rhombohedral AlAsO3 [No. 148] was studied in r²SCAN+rVV10, where its formation enthalpy equals -2.3 eV atom⁻¹.
BaCu2As2 [I4/mmm] was studied in DFT (r2SCAN), where its formation enthalpy equals -0.6 eV atom⁻¹.
Within DFT (r2SCAN), rhombohedral Mo9H11 [No. 166] is found to have a formation enthalpy of 0.0 eV atom⁻¹.
Within r²SCAN+rVV10, trigonal Ta6Ni2C3S6 [No. 164] is found to have a formation enthalpy of -0.9 eV atom⁻¹.
Within DFT-PBE, BaRhTe [P63/mmc] is found to have a formation enthalpy of -0.9 eV atom⁻¹.
monoclinic SiAs was studied in DFT (r2SCAN), where its formation enthalpy equals -0.1 eV atom⁻¹.
monoclinic MgCuTeSe3 [No. 4] was studied in DFT (r2SCAN), where its formation enthalpy equals -0.5 eV atom⁻¹.
RbFe(O2)(S2O6) [P2/m] was studied in hybrid DFT (HSE06), where its formation enthalpy equals -1.2 eV atom⁻¹.
hexagonal V7B10P2 [No. 187] was studied in DFT-PBE, where its formation enthalpy equals -0.8 eV atom⁻¹.
Within r²SCAN+U, triclinic VNiLa2O6 [No. 2] is found to have a formation enthalpy of -3.0 eV atom⁻¹.
Within DFT (r2SCAN), cubic Cu6LuO8Cl [No. 225] is found to have a formation enthalpy of -1.3 eV atom⁻¹.
Within r²SCAN+rVV10, Mg2CdAsAt3 [Pmm2] is found to have a formation enthalpy of -0.7 eV atom⁻¹.
triclinic Ba4Mg3C8O22 [No. 2] was studied in PBE0, where its formation enthalpy equals -2.2 eV atom⁻¹.
Within hybrid DFT (HSE06), cubic MnRb2GeCl6 [No. 225] is found to have a formation enthalpy of -1.6 eV atom⁻¹.
Within DFT (r2SCAN), cubic V2ZnO4 [No. 227] is found to have a formation enthalpy of -2.4 eV atom⁻¹.
Within r²SCANh, rhombohedral Hf4LuLa3O14 [No. 166] is found to have a formation enthalpy of -3.9 eV atom⁻¹.
Within DFT (r2SCAN), hexagonal Tl2HgLa3Li3 [No. 189] is found to have a formation enthalpy of -0.4 eV atom⁻¹.
Within DFT (r2SCAN), cubic VNa3O4 [No. 217] is found to have a formation enthalpy of -2.3 eV atom⁻¹. Experimentally, VNa3O4 (phase not stated) has a formation enthalpy of -420 kcal/mol (298 K).
rhombohedral Ni2La2Ca [No. 166] was studied in DFT (r2SCAN), where its formation enthalpy equals -0.2 eV atom⁻¹.
Within DFT (r2SCAN), orthorhombic Co8Mn5Ge3 [No. 65] is found to have a formation enthalpy of -0.2 eV atom⁻¹.
hexagonal NiLaP [No. 194] was studied in DFT-PBE, where its formation enthalpy equals -1.2 eV atom⁻¹.
orthorhombic TiScSiP [No. 59] was studied in DFT (r2SCAN), where its formation enthalpy equals -1.2 eV atom⁻¹.
Within r²SCAN+rVV10, Pa(BH4)4 [I-42m] is found to have a formation enthalpy of -0.2 eV atom⁻¹.
β-MoGe2 was studied in DFT (r2SCAN), where its formation enthalpy equals -0.1 eV atom⁻¹.
Within DFT (r2SCAN), monoclinic Rh2Y2B [No. 15] (spin polarisation off) is found to have a formation enthalpy of -0.6 eV atom⁻¹.
Within r²SCAN+U, paratellurite (TeO2) is found to have a formation enthalpy of -1.2 eV atom⁻¹. Experimentally, it has a formation enthalpy of -322.7 kJ/mol (298.15 K).
Within DFT-PBE, epsilon-FeO(OH) [Pmn21] is found to have a formation enthalpy of -1.1 eV atom⁻¹. Measurements on FeO(OH) (goethite (α), Pnma) find a formation enthalpy of -561.5 kJ/mol.
Within DFT (r2SCAN), orthorhombic BeNi2W2B [No. 31] is found to have a formation enthalpy of -0.3 eV atom⁻¹.
monoclinic RbBa2N15 [No. 13] was studied in DFT (r2SCAN), where its formation enthalpy equals -0.2 eV atom⁻¹.
Within r²SCAN+rVV10, BaFe2Sb2 [I4/mmm] is found to have a formation enthalpy of -0.4 eV atom⁻¹.
monoclinic PdMgSi2S6 [No. 12] was studied in optB86b-vdW, where its formation enthalpy equals -0.7 eV atom⁻¹.
Hg2CdI6 [I-42m] was studied in DFT (r2SCAN), where its formation enthalpy equals -0.5 eV atom⁻¹.